- AlBNP (space group P3m1, No. 156): DFT (LDA) (remark: without LO-TO splitting) top zone-centre optical mode 868 cm⁻¹
- IrCo (space group R-3m), -1.2% uniaxial strain along [0001]: DFT (PBEsol) V/N 12.4 Å^3/atom
- LiCrPBr (space group P3m1, No. 156), +4.5% equibiaxial strain in (0001): hybrid DFT (HSE06) magnetic moment per atom 0.75 μ_B/atom
- GeInSb3Te7 (space group P3m1): r2SCAN+rVV10 near-Fermi-level density of states (DOS, window half-width ≈ 0.4 eV) 0.155 states/eV per atom
- ordered Sc₀.₆₂₅Al₀.₁₂₅In₀.₂₅N (space group P2, No. 3), -2.25% biaxial strain parallel to (001), zero out-of-plane strain: DFT (PBEsol) calculated E_g 1.21 eV
- BiSb₅Se₂Te₇, two-dimensional structure: hybrid DFT (HSE06) (remark: doubtful) E_vac − E_CBM 4.48 eV
- SnCdO₂ (space group P4mm, No. 99): PBE+D3(BJ) (remark: doubtful: the cell is unstable against strain in DFT) elastic stiffness constant C11 39.79 GPa, elastic stiffness constant C12 62.92 GPa, elastic stiffness constant C13 18.50 GPa, elastic stiffness constant C33 30.65 GPa, elastic stiffness constant C44 -20.69 GPa
- Al₃P₂As (space group Cc, No. 9): DFT (PBEsol) compression modulus 82 GPa
- D022 NbAl₃, +1.5% equibiaxial strain in (001): DFT (PBEsol) a-axis lattice constant 3.883 Å, c-axis length 8.526 Å, density ρ 4.491 g/cm^3, avg. NN distance r_NN 2.746 Å, shortest Al–neighbor distance in the first coordination shell 2.746 Å, first-shell Al bond distance (max.) 2.883 Å [lab value: unstrained NbAl3 (DO22, I4/mmm): density = 4.5 g/cm³ (approximate); unstrained NbAl3 (I4/mmm): a = 3.845, c = 8.601 Å (diffraction)]
- ZnSnO2 (space group P4mm): HSE06@PBE calculated E_g 2.21 eV
- NaNbSeS (space group P-6m2), -2.25% uniaxial strain along [0001], other dimensions held: DFT (LDA) effective mass of electrons 0.52 m_0
- B2 TaRu (space group Pm3̄m, No. 221): PW91 near-Fermi-level density of states (DOS, window half-width ≈ 0.2 eV) 1.559 states/eV per atom, mean carrier speed at the Fermi energy 3.022 10⁵ m/s